Within HSE06+D3, Zr3PtS6Se2 [P3m1] (-3% biaxial strain in the (0001) plane) is found to have a theoretical smallest direct gap of 1.857 eV, an energy difference ΔE with respect to the unstrained lattice of 23.33 meV/atom and an average in-plane normal stress (+ tensile, − compressive) of -5.546 GPa.
LiBi₂NbSe₆ [C2/m] was studied in HSE06, where its theoretical smallest direct gap equals 0.978 eV.
CN₂OSe₂ [P2₁2₁2₁] (pressure: 4 GPa) was studied in SCAN, where its theoretical smallest direct gap equals 0.933 eV.
Within GFN1-xTB (tight binding), h-BN (-3% (0001) biaxial strain) is found to have a theoretical smallest direct gap of 3.624 eV. As measured, BN (hexagonal layered, P63/mmc) has a smallest direct gap of 6.36 eV (film, 300 K, photocurrent excitation spectroscopy).